Computed values

Compound, Space group, Case, Method, Remark, Result, experimental value
WPtNi2, I-4m2, -, LDA, doubtful: it includes the strain energy of another functional's geometry, formation energy -0.2 eV per atom, -
Zn4Mg3O7, R3m, -, HSE06, -, "calculated direct gap Eg,dir 2.993 eV", -
RhIrRuW, Pmmm, -, mBEEF, -, formation energy -0.3 eV per atom, -
Cd4PbSeTe4, R3m, -, PET-OMAD-S+D3(BJ) (machine-learned potential), -, V/N 34 Å^3/atom, -
NiZrHfSi3, Amm2, on the lattice of HfTiNiSi3, HSE06, without LO-TO splitting, top zone-centre optical mode 416 cm^-1, -
β-ZrBaF6, -, -1.5% biaxial strain in the (001) plane, HSE06, -, lattice parameter a 7.555 angstrom; unit-cell edge length b 11.21 angstrom; lattice parameter c 5.658 angstrom; density 4.747 g/cm3; mean nearest-neighbour distance 2.151 angstrom; smallest first-neighbour distance of zirconium 2.033 angstrom, "ZrBaF6 (Cmme): a = 7.681, b = 11.357, c = 5.511 Å (293 K, diffraction, on the paper's own axes)"
Ga3Au4, I4/mmm, -, PET-OMat-S (machine-learned potential), -, lowest optical phonon frequency at Γ (imaginary shown as negative) 13.54 cm^-1, -
Ga2AgPd2Y, P-3m1, -, r2SCAN-L, -, formation energy -0.6 eV per atom, -
Lu2OSeF2, R-3m, +1% biaxial strain in the (11-20) plane, r²SCAN, -, εs 16, -
Ga3Ni6NbHf2, Immm, -, PBEsol, -, avg. distance from Hf to its 8 NNs 2.619 angstrom, -
GaAlO3, R3m, at 1.5 GPa, MS-PBEl, -, calculated band gap Eg 3.0 eV, "GaAlO3 (alloy, R-3c): band gap = 6.45 eV (film, XPS energy-loss onset)"
CaSrI2Br2, P-1, -, SevenNet-0 (machine-learned potential), -, formation energy -2.0 eV per atom, -
Zn3WN4, I-42m, -, HISS, doubtful, hole effective mass (harmonic mean over directions) 1.566 m_0, -
Li4KNBr2, R-3m, -, PBE0-1/3, -, calculated band gap Eg 3.4 eV, -
Ru3WMo4, P4/mmm, on the lattice of Ti4WRu3, r2SCAN+rVV10, -, electronic density of states near the Fermi level (within about 0.2 eV) 1.573 states/eV per atom, -
Pd2Ni3Co, P3m1, on the lattice of CoNi3Cu2, PBEsol, without LO-TO splitting, top zone-centre optical mode 368 cm^-1, -
NiInCu2, I-4m2, on the lattice of NiAgCu2, vdW-DF, -, electronic density of states near the Fermi level (within about 0.2 eV) 0.463 states/eV per atom; mean carrier speed at the Fermi energy 6.951 10⁵ m/s; largest local magnetic moment (spin contribution) 0.000 μ_B, -
PtRhFeV, Pmmm, "+1% uniaxial strain along [001], other dimensions held", optB88-vdW, doubtful, electronic density of states near the Fermi level (within about 0.2 eV) 0.569 states/eV per atom; mean carrier speed at the Fermi energy 3.562 10⁵ m/s; DOS spin polarization near EF -70.59 %; largest local magnetic moment (spin contribution) 2.717 μ_B, -
tetragonal WBaO4, -, at 6 GPa, HSE03+SOC, -, calculated band gap Eg 6.0 eV, -
ZrHf5O3, P31m, -, HSE06, -, B0 185 GPa, -
CuIn2PS2, I-4m2, -, LAK, -, electron band mass 0.12 m_0, -
GaN, -, -, PET-OMat-S (machine-learned potential), -, V/N 12 Å^3/atom, volume = 11.52 Å³/atom (diffraction)
TaPd, P4/nmm, "+1.6% uniaxial strain along [100], other dimensions held", PBEsol, -, calculated band gap Eg 0.0 eV, -
LiScAuIn, F-43m, -, SCAN0, -, "calculated direct gap Eg,dir 2.104 eV", -